crystal & space group & system & experiment & theory & remark & result \\
\hline
AgRu7 & Fm-3m & - & - & optB86b-vdW & - & calculated E_gap 0.00 eV \\
calcium titanium lead oxide CaTiPb₂O₆ & #99 & - & - & GGA-PBEsol & - & directional harmonic mean hole mass ⟨1/mh*⟩⁻¹ 0.702 m_e \\
S₆Se₂TiZr₃ & #166 & - & - & GGA-PBEsol & - & volume per atom 22.2 Å³ per atom \\
M-fergusonite LuNbO₄ & - & fixed DyNbO₄ cell & - & PET-OMat-S (machine-learned potential) & - & G_Hill 47.34 GPa; modulus of elasticity (Hill average) 124.9 GPa; Poisson's ratio (Hill) 0.319; vL (polycrystal) 4.962 km/s; vt (polycrystal) 2.559 km/s; ΘD (elastic) 365.6 K \\
Ti-Ir compound Ti₅Ir & #12 & - & - & r2SCAN meta-GGA & - & minimum pair distance r_min around Ir sites 2.629 angstrom \\
α-CaF₂ & - & uniaxial [111] strain of +1% & - & mBJ & - & me* 3.27 m_e \\
Cu-Ni-Sn compound Cu₂NiSn & #123 & - & Cu2NiSn (Fm-3m): volume 13.26 Å³/atom (diffraction) & HSE06 hybrid DFT & - & volume per atom 13.7 Å³ per atom \\
Co2Ni2CuRu2 & Pm & - & - & r2SCAN meta-GGA & - & density of states N(E) averaged over approximately EF ± 0.4 eV 1.053 states/eV per atom; spin polarization ratio near the Fermi energy -27.60 %; maximum atom-resolved spin moment 2.023 μ_B \\
FeSi & P63/mmc & started as wurtzite & - & r2SCAN meta-GGA & doubtful: it includes the strain energy of another functional's geometry & energy difference ΔE with respect to the P213 phase 655.0 meV per atom \\
FeTi2Ga2 & P4/mbm & +1.5% biaxial strain in the (001) plane & - & GGA-PBEsol & doubtful & strain energy 4.202 meV per atom \\
SiGe & Pnnm & - & Si0.5Ge0.5 (alloy, amorphous): optical gap 1.43 eV (film, hydrogenated a-Si,Ge:H, about 50 at.% Ge, magnetron sputtered, Tauc plot) & HSE06 hybrid DFT & - & calculated E_gap 1.14 eV \\
CsRbNaYCl6 & F-43m & -1.6% biaxial strain in the (001) plane & - & r2SCAN meta-GGA & - & calculated lowest direct bandgap 5.612 eV \\
B11 TiAg & P4/nmm & +1.6% uniaxial strain along [110], other dimensions held & - & DFT-LDA & doubtful & avg. Fermi velocity vF 3.539 10⁵ m/s \\
HfMoS3Te & P3m1 & - & - & r2SCAN+rVV10 & - & volume per atom 21.6 Å³ per atom \\
tungsten oxide WO₂ & #60 & fixed SnO₂ cell & - & r2SCAN meta-GGA & - & calculated E_gap 0.00 eV \\
Ga-Mg-Bi compound Ga₂Mg₅Bi & #139 & - & - & GGA-PBEsol & - & density of states N(E) averaged over approximately EF ± 0.2 eV 0.413 states/eV per atom \\